First-principles data

## HfZrC2 [R-3m], N substituting for C, 1 in 14
MACE-MPA-0 (machine-learned potential) results
ΔE_sub: -2.06 eV

## WMoSe2Te2 [P3m1, #156], vanadium substituting for tungsten, 1 out of 4
rev-vdW-DF2 results
calculated widest band gap in the vicinity of the Fermi level: 0.257 eV
calculated occupied-unoccupied gap: 0.000 eV

## theta-alumina, (001)-oriented surface, 10.9 Å thick
rigid-ion Morse (force field) results
E_surf: 2.45 J m⁻²
expt.: Al2O3 (phase not stated): mean surface energy = 0.905 J/m² (polycrystal)

## ordered GaTe0.5Se0.5 [P-3m1, #164], two-dimensional structure, 4-layer-thick film
r2SCAN+D3(BJ) results
calculated band gap Eg: 1.06 eV
expt.: GaTe0.5Se0.5 (alloy, monoclinic, C2/m): band gap = 1.8 eV (nanostructure, photoluminescence)

## MgSiN2 [R-3m]
r²SCAN results
lattice parameter a: 2.826 Å
lattice constant c: 14.52 Å
expt.: a = 2.838, c = 14.558 Å (powder)

## HfGeSi4N8 [I-4, #82]
GFN1-xTB (tight binding) results
bulk modulus B0: 172 GPa

## zinc-blende ZnS [F-43m, #216]
PBEsol+D3 results
calculated Eg (direct): 2.077 eV
expt.: band gap = 3.7 eV (295 K, optical transmission)

## tin monoxide [Pmn21, #31], chlorine substituting for oxygen, 1 out of 16
LDA results
remark: doubtful
cell spin magnetic moment: 0.442 Bohr magnetons
largest on-site spin moment: 0.090 Bohr magnetons

## NaTlO2 [R-3m], Cl substituting for O, 1 in 14
r²SCAN results
ΔE_sub: 1.16 eV

## GaAl3Sb2As2 [Amm2, #38]
r2SCAN+D3(BJ) results
remark: doubtful: it includes the strain energy of another functional's geometry
E_mix (ref. GaAl3As4 and GaAl3Sb4, both Amm2): 36.34 meV atom⁻¹

## ordered Si0.75Ge0.25O2 [P3m1, #156]
PBEsol0 results
remark: doubtful: it includes the strain energy of another functional's geometry
E_mix (ref. SiO2 and GeO2, both P63/mmc): 9.669 meV atom⁻¹

## indium arsenide [R-3m, #166], tin substituting for indium, 25% Sn-doped, under +0.8% (111) epitaxial strain
rSCAN results
DOS within ~0.4 eV of EF: 0.422 states/eV per atom

## delafossite PdCoO2, (11-20)-oriented surface, 8.6 Å thick
PET-OMat-S (machine-learned potential) results
E_surf: 1.24 J m⁻²

## Mo3ReS4Se4 [Pm, #6], bromine substituting for sulfur (site 2 of 4), 25% Br doping
PW91 results
DOS within ~0.4 eV of EF: 0.204 states/eV per atom

## ordered PbSe0.5Te0.5 [P4mm, #99], (110)-oriented surface, 6.3 Å thick
LDA results
calculated band gap Eg: 0.96 eV
expt.: bulk PbSe0.5Te0.5 (alloy, Fm-3m): band gap = 0.3 eV (300 K, optical gap)

## RbC8 [P6/mmm]
GGA-PBE results
remark: doubtful
DOS within ~0.2 eV of EF: 0.227 states/eV per atom

## rock-salt ZnO [Fm-3m], (001) surface, 6.4 Å film
GGA-PBEsol results
E_vac − E_CBM: 4.38 eV
expt.: ZnO (P63mc): electron affinity = 4.2 eV (approximate)

## Cd8TeSe6S [F-43m, #216]
GGA-PBE results
E_form: -0.59 eV/atom

## AgCuIn4 [Cmme], (110) surface, 7.0 Å film
PET-OMat-S (machine-learned potential) results
E_surf: 0.47 J m⁻²

## 1T-platinum diselenide [P-3m1, #164], two-dimensional structure, 2-layer-thick film
PBE+D3(BJ) results
VBM depth below vacuum: 4.79 eV

## InLiO [P4/mmm], Co substituting for Li, 25% Co
GGA-PBEsol results
remark: doubtful
DOS within ~0.4 eV of EF: 0.433 states/eV per atom
electron spin polarization in an energy window around EF: -55.13 %

## ordered Ga0.5Al1.5O3 [R3, #146], neutral gallium vacancy defect, 40-atom simulation cell, with respect to the elemental phases
GGA-PBE results
remark: doubtful: it includes the strain energy of another functional's geometry
energy of formation: 8.56 eV

## ordered Sn0.25Si0.25Ge0.5 [Cm, #8]
BLYP results
calculated band gap Eg: 0.00 eV

## SnGeSi4 [Imm2], (100) surface, 6.0 Å film, hydrogen-capped
MS2 results
VBM depth below vacuum: 4.87 eV